KAlF4 (space group I-4m2), +3% shear strain between [100] and [001]; HSE06+D3(BJ)-ATM; calculated band gap: 8.6 eV
monoclinic BiSb3Se2Te3S (space group Cm), +3.6% shear strain between [010] and [100]; revPBE+D3(BJ); calculated band gap: 0.0 eV
Ga2AlSb3 (space group P3m1); HSE06@PBE; calculated band gap: 0.9 eV
orthorhombic Zn3HgSe2Te2 (space group Pmm2), -0.5% biaxial strain in the (001) plane; r²SCAN; calculated band gap: 0.7 eV
orthorhombic Ni2Pt3MnRu2 (space group Cmmm); PBEsol; calculated band gap: 0.0 eV
orthorhombic TiSnBa2O6 (space group Amm2), +3% uniaxial strain along [010]; LAK; calculated band gap: 2.9 eV
Ge2Bi3SbTe8, two-dimensional structure, -1.5% biaxial strain in its plane; HSE06@PBE; calculated band gap: 1.4 eV
hexagonal titanium(IV) oxide (space group P6_222); HSEsol; calculated band gap: 4.9 eV [expt.: TiO2 (anatase, I41/amd): band gap 3.2 eV (bulk)]
SnSiO4 (space group P-421m); PBEsol; calculated band gap: 1.7 eV
tetragonal Zr2PbBaO6 (space group P4/mmm), -1.5% uniaxial strain along [110]; rSCAN; calculated band gap: 3.8 eV
Mg2SiO4 (space group Fd-3m); PBE; calculated band gap: 4.8 eV [expt.: Mg2SiO4 (forsterite, Pnma): band gap 8.7 eV (300 K, normal-incidence specular reflectance)]
trigonal Al2AsSb (space group P3m1); r²SCAN; calculated band gap: 0.8 eV
K2LiVS4 (space group Fddd), +2% biaxial strain in the (001) plane, other dimensions held; PBEsol+U; calculated band gap: 1.8 eV
LiBeP (space group P4/nmm), +1.5% biaxial strain in the (001) plane; HSE06; calculated band gap: 1.8 eV
h-tungstic oxide (space group P6/mmm); GLLB-SC; calculated band gap: 2.1 eV [expt.: WO3 (P6/mmm): band gap 2.81 eV (nanostructure, UV-vis diffuse reflectance)]
InGaAl2O6 (space group R3), R3 order with 75% unlike pairs; PBE0@PBE; calculated band gap: 5.7 eV
realgar (AsS) (space group P21/c), +1.8% shear strain between [010] and [001]; PBE0@PBE; calculated band gap: 2.9 eV [expt.: unstrained AsS (realgar, P21/c): band gap 2.5 eV]
HfSe2 (space group P63/mmc); r2SCAN+rVV10; calculated band gap: 0.2 eV [expt.: HfSe2 (P-3m1): band gap 1.0 eV (295 K, scanning tunnelling spectroscopy)]
orthorhombic Ti2CN (space group Pmmm), P4/mmm order; PBEsol; calculated band gap: 0.0 eV
ScGaN2 (space group P3m1), on the lattice of ScAlN2; GW (G0W0@PBE); calculated band gap: 3.3 eV
BaSrTi2O6 (space group P4mm); GW (G0W0@PBE); calculated band gap: 3.3 eV [expt.: Ba0.5Sr0.5TiO3 (alloy, Pm-3m): optical gap 3.2 eV (film, spin-coated at 8000 rpm on Si, annealed at 850 C, Tauc plot from reflectance)]
norsethite MgBaC2O6 (space group R-3m), +1.5% biaxial strain in the (10-10) plane; RPBE; calculated band gap: 4.2 eV
monoclinic Ni3MnF8 (space group P2/m), -0.8% biaxial strain in the (001) plane; LDA+U; calculated band gap: 2.8 eV
monoclinic Bi2Mg4BrCl (space group P2/m); PBE (remark: doubtful: the cells may differ in a second way, such as a distortion that only some of them made, so their differences needn't come from the stated change); calculated band gap: 0.6 eV